First-principles data

According to DFT (r2SCAN), Ag2 Ge1 Mn1 S4 [No. 82] (T/K = 300) has a κL of 0.67 W/m-K, a kL (no isotope scattering) of 0.67 W/m-K, a lattice thermal conductivity at a grain size of 100 nm of 0.58 W/m-K, a phonon thermal diffusivity of 0.39 mm²/s, a CV per unit volume of 1.72 MJ/(m³ K) and a heat-capacity-weighted anharmonic phonon linewidth as a percentage of frequency of 5.2.
According to r2SCAN+U, Ba3Bi2FeO9 [P-3m1] (at 300 K) (remark: metallic, and in good metals electrons carry most of the heat; the lattice part leaves out scattering by electrons, so may be too high) has a κL of 2.3 W/m-K, a kL (no isotope scattering) of 2.3 W/m-K, a lattice thermal conductivity at a grain size of 100 nm of 2.1 W/m-K, a phonon thermal diffusivity of 0.95 mm²/s, a CV per unit volume of 2.44 MJ/(m³ K) and a heat-capacity-weighted anharmonic phonon linewidth as a percentage of frequency of 5.5.
According to r2SCAN+rVV10, MgAl2Te2Se2 [P1] (at 600 K) has a lattice thermal conductivity along the a axis of 2.5 W/m-K, a κph ∥ b of 2.7 W/m-K and a phonon thermal conductivity parallel to c of 3.5 W/m-K.
According to r2SCAN+rVV10, Ag1 Dy1 Te2 [No. 113] (T/K = 300) has a κL of 1.2 W/m-K, a kL (no isotope scattering) of 1.2 W/m-K, a lattice thermal conductivity at a grain size of 100 nm of 0.84 W/m-K, a phonon thermal diffusivity of 0.86 mm²/s, a CV per unit volume of 1.40 MJ/(m³ K) and a heat-capacity-weighted anharmonic phonon linewidth as a percentage of frequency of 5.1.
At the DFT (r2SCAN) level, orthorhombic LaScO3 [No. 62] (T/K = 600) shows a κL of 2.7 W/m-K, a kL (no isotope scattering) of 2.7 W/m-K, a lattice thermal conductivity at a grain size of 100 nm of 2.1 W/m-K, a phonon thermal diffusivity of 0.92 mm²/s, a CV per unit volume of 2.94 MJ/(m³ K) and a heat-capacity-weighted anharmonic phonon linewidth as a percentage of frequency of 5.9.
According to DFT (r2SCAN), Ba1 Ho2 O4 [No. 62] (T/K = 300) has a lattice thermal conductivity along the a axis of 4.7 W/m-K, a κph ∥ b of 9.9 W/m-K and a phonon thermal conductivity parallel to c of 4.2 W/m-K.
According to DFT (r2SCAN), Cs3 Gd1 O6 Sb2 [No. 164] (T/K = 600) has a κL of 1.1 W/m-K, a kL (no isotope scattering) of 1.1 W/m-K, a lattice thermal conductivity at a grain size of 100 nm of 0.94 W/m-K, a phonon thermal diffusivity of 0.64 mm²/s, a CV per unit volume of 1.76 MJ/(m³ K) and a heat-capacity-weighted anharmonic phonon linewidth as a percentage of frequency of 6.0.
According to r2SCAN+rVV10, As2 Se3 [No. 2] (T/K = 300) has a lattice thermal conductivity along the a axis of 1.1 W/m-K, a κph ∥ b of 0.86 W/m-K and a phonon thermal conductivity parallel to c of 0.48 W/m-K. Experimentally, As2 Se3 (amorphous) has a thermal conductivity of 0.205 W/(m K) and a thermal conductivity of 0.24 W/(m K).
At the DFT (r2SCAN) level, C1 Ho2 N2 O2 [No. 164] (T/K = 300) shows a lattice thermal conductivity along the a axis of 11 W/m-K, a κph ∥ b of 11 W/m-K and a phonon thermal conductivity parallel to c of 6.1 W/m-K.
At the r2SCAN+U level, Mg2MnO4 [P4122] (at 600 K) shows a κL of 11 W/m-K, a kL (no isotope scattering) of 11 W/m-K, a lattice thermal conductivity at a grain size of 100 nm of 7.3 W/m-K, a phonon thermal diffusivity of 3.1 mm²/s, a CV per unit volume of 3.68 MJ/(m³ K) and a heat-capacity-weighted anharmonic phonon linewidth as a percentage of frequency of 1.6.
At the DFT (r2SCAN) level, LaCuZnP2 [P3m1] (at 300 K) shows a κL of 5.6 W/m-K, a kL (no isotope scattering) of 5.7 W/m-K, a lattice thermal conductivity at a grain size of 100 nm of 3.9 W/m-K, a phonon thermal diffusivity of 2.8 mm²/s, a CV per unit volume of 1.99 MJ/(m³ K) and a heat-capacity-weighted anharmonic phonon linewidth as a percentage of frequency of 1.7.
According to DFT (r2SCAN), Gd1 La7 O12 [No. 24] (T/K = 300) has a lattice thermal conductivity along the a axis of 6.0 W/m-K, a κph ∥ b of 5.9 W/m-K and a phonon thermal conductivity parallel to c of 5.8 W/m-K.
According to r2SCAN+rVV10, o-SiP (T/K = 300) has a κL of 42 W/m-K, a kL (no isotope scattering) of 43 W/m-K, a lattice thermal conductivity at a grain size of 100 nm of 14 W/m-K, a phonon thermal diffusivity of 26 mm²/s, a CV per unit volume of 1.60 MJ/(m³ K) and a heat-capacity-weighted anharmonic phonon linewidth as a percentage of frequency of 0.36.
According to r2SCAN+U, Cl4 Mn1 Na2 [No. 55] (T/K = 300) has a κL of 1.1 W/m-K, a kL (no isotope scattering) of 1.1 W/m-K, a lattice thermal conductivity at a grain size of 100 nm of 1.0 W/m-K, a phonon thermal diffusivity of 0.65 mm²/s, a CV per unit volume of 1.75 MJ/(m³ K) and a heat-capacity-weighted anharmonic phonon linewidth as a percentage of frequency of 7.2.
At the r2SCAN+rVV10 level, In1 Si1 Te3 [No. 162] (T/K = 300) shows a κL of 1.9 W/m-K, a kL (no isotope scattering) of 1.9 W/m-K, a lattice thermal conductivity at a grain size of 100 nm of 1.3 W/m-K, a phonon thermal diffusivity of 1.5 mm²/s, a CV per unit volume of 1.25 MJ/(m³ K) and a heat-capacity-weighted anharmonic phonon linewidth as a percentage of frequency of 2.3. In the lab, In1 Si1 Te3 (P-3) shows a thermal conductivity of 0.75 W/(m K) (polycrystal, 95% dense, 295 K, laser flash).
According to DFT (r2SCAN), Ti2Pd2InSb [I-42d] (at 300 K) has a κL of 12 W/m-K, a kL (no isotope scattering) of 12 W/m-K, a lattice thermal conductivity at a grain size of 100 nm of 5.5 W/m-K, a phonon thermal diffusivity of 5.9 mm²/s, a CV per unit volume of 1.99 MJ/(m³ K) and a heat-capacity-weighted anharmonic phonon linewidth as a percentage of frequency of 0.66.
At the DFT (r2SCAN) level, Cd1 O2 Zn1 [No. 156] (T/K = 300) shows a κL of 12 W/m-K, a kL (no isotope scattering) of 13 W/m-K, a lattice thermal conductivity at a grain size of 100 nm of 8.0 W/m-K, a phonon thermal diffusivity of 4.9 mm²/s, a CV per unit volume of 2.48 MJ/(m³ K) and a heat-capacity-weighted anharmonic phonon linewidth as a percentage of frequency of 1.6.
According to DFT (r2SCAN), Ca3 O6 Se1 [No. 148] (T/K = 600) has a lattice thermal conductivity along the a axis of 4.5 W/m-K, a κph ∥ b of 4.5 W/m-K and a phonon thermal conductivity parallel to c of 4.1 W/m-K.
According to r2SCAN+rVV10, MgAl2TeSe3 [P1] (at 600 K) has a κL of 3.4 W/m-K, a kL (no isotope scattering) of 3.5 W/m-K, a lattice thermal conductivity at a grain size of 100 nm of 2.3 W/m-K, a phonon thermal diffusivity of 2.3 mm²/s, a CV per unit volume of 1.50 MJ/(m³ K) and a heat-capacity-weighted anharmonic phonon linewidth as a percentage of frequency of 1.9.
According to r2SCAN+rVV10, KNdGeS4 [P21] (at 300 K) has a κL of 0.96 W/m-K, a kL (no isotope scattering) of 0.97 W/m-K, a lattice thermal conductivity at a grain size of 100 nm of 0.78 W/m-K, a phonon thermal diffusivity of 0.65 mm²/s, a CV per unit volume of 1.47 MJ/(m³ K) and a heat-capacity-weighted anharmonic phonon linewidth as a percentage of frequency of 3.2.
At the r2SCAN+U level, Al2 Cr1 O5 [No. 15] (T/K = 300) shows a κL of 15 W/m-K, a kL (no isotope scattering) of 15 W/m-K, a lattice thermal conductivity at a grain size of 100 nm of 9.7 W/m-K, a phonon thermal diffusivity of 5.1 mm²/s, a CV per unit volume of 3.03 MJ/(m³ K) and a heat-capacity-weighted anharmonic phonon linewidth as a percentage of frequency of 1.2.
At the r2SCAN+rVV10 level, Ba1 Te3 [No. 113] (T/K = 300) shows a lattice thermal conductivity along the a axis of 0.77 W/m-K, a κph ∥ b of 0.77 W/m-K and a phonon thermal conductivity parallel to c of 0.96 W/m-K.
According to r2SCAN+U, Co1 F6 Sn1 [No. 148] (T/K = 300) has a κL of 5.5 W/m-K, a kL (no isotope scattering) of 5.5 W/m-K, a lattice thermal conductivity at a grain size of 100 nm of 4.3 W/m-K, a phonon thermal diffusivity of 2.1 mm²/s, a CV per unit volume of 2.58 MJ/(m³ K) and a heat-capacity-weighted anharmonic phonon linewidth as a percentage of frequency of 3.1.
At the DFT (r2SCAN) level, Ge2 O6 Sn1 Zn1 [No. 15] (T/K = 300) shows a lattice thermal conductivity along the a axis of 1.2 W/m-K, a κph ∥ b of 0.73 W/m-K and a phonon thermal conductivity parallel to c of 1.7 W/m-K.
At the DFT (r2SCAN) level, Mg1 Se3 Zn2 [No. 9] (T/K = 600) shows a lattice thermal conductivity along the a axis of 5.3 W/m-K, a κph ∥ b of 4.8 W/m-K and a phonon thermal conductivity parallel to c of 5.3 W/m-K.
At the DFT (r2SCAN) level, Gd1 O3 Sc1 [No. 62] (T/K = 300) shows a lattice thermal conductivity along the a axis of 4.0 W/m-K, a κph ∥ b of 3.8 W/m-K and a phonon thermal conductivity parallel to c of 4.3 W/m-K. When Gd1 O3 Sc1 (Pnma) is measured, the thermal conductivity is 3.5 W/(m K) (350 K, 3-omega).
At the r2SCAN+U level, LuV2O6 [P-1] (at 600 K) shows a lattice thermal conductivity along the a axis of 2.4 W/m-K, a κph ∥ b of 2.3 W/m-K and a phonon thermal conductivity parallel to c of 3.2 W/m-K.
According to r2SCAN+U, Fe1 O8 Rb1 S2 [No. 147] (T/K = 300) has a lattice thermal conductivity along the a axis of 2.2 W/m-K, a κph ∥ b of 2.2 W/m-K and a phonon thermal conductivity parallel to c of 0.77 W/m-K.
According to DFT (r2SCAN), Al4C2SeS [I-4] (at 600 K) has a lattice thermal conductivity along the a axis of 15 W/m-K, a κph ∥ b of 15 W/m-K and a phonon thermal conductivity parallel to c of 16 W/m-K.
According to DFT (r2SCAN), T2-MgAl2C2 [P-3m1] (at 600 K) has a lattice thermal conductivity along the a axis of 10 W/m-K, a κph ∥ b of 10 W/m-K and a phonon thermal conductivity parallel to c of 7.0 W/m-K.
According to DFT (r2SCAN), Sr4Al6O12Te [I-43m] (at 300 K) has a κL of 1.8 W/m-K, a kL (no isotope scattering) of 1.8 W/m-K, a lattice thermal conductivity at a grain size of 100 nm of 1.6 W/m-K, a phonon thermal diffusivity of 1.1 mm²/s, a CV per unit volume of 1.66 MJ/(m³ K) and a heat-capacity-weighted anharmonic phonon linewidth as a percentage of frequency of 3.9.
According to DFT (r2SCAN), Ag2 Ca1 P2 Sr1 [No. 164] (T/K = 300) has a lattice thermal conductivity along the a axis of 3.0 W/m-K, a κph ∥ b of 3.0 W/m-K and a phonon thermal conductivity parallel to c of 1.9 W/m-K.